Calculated properties

formula  space group  case  experiment  theory  result
trigonal CoZnOS  P3m1  +1.2% equibiaxial strain in (0001)  -  MACE-MPA-0 (machine-learned potential)  mean atomic volume 15.9 Å3/atom
SbB7N8  P-6m2  -  -  HSE06+D3(BJ)  computed E_gap 0.00 eV
tetragonal lanthanum aluminate  I4/mcm  pressurized to 9 GPa  LaAlO3 (R-3c) at ambient pressure: band gap 5.6 eV (single crystal, optical measurement)  LDA  computed direct gap E_g,dir 3.564 eV
ordered TiSe1.5S0.5  -  2D form  -  GGA-PBEsol  vacuum work function 5.42 eV